mBEEF gives hexagonal yttrium nickel antimonide (YNiSb) [P6$_{3}$/mmc] (remark: doubtful: the k-mesh, or the interpolation on it, may be too coarse) a DOS within ~0.2 eV of E$_{F}$ of 0.427 states/eV per atom.
PBEsol gives Mg3Hf2TiIr3Ga3 [Imm2] (remark: doubtful) a CBM effective mass of 1.70 m_e.
Measurements on In2Au (Fm-3m) find a volume of 22.91 Å³/atom (diffraction). r2SCAN+SOC predicts that blue gold (In$_{2}$Au) has a volume per atom of 23.4 A^3/atom.
r2SCAN gives trigonal SbGa$_{3}$N$_{2}$As$_{2}$ [P3m1] a volume per atom of 17.2 A^3/atom.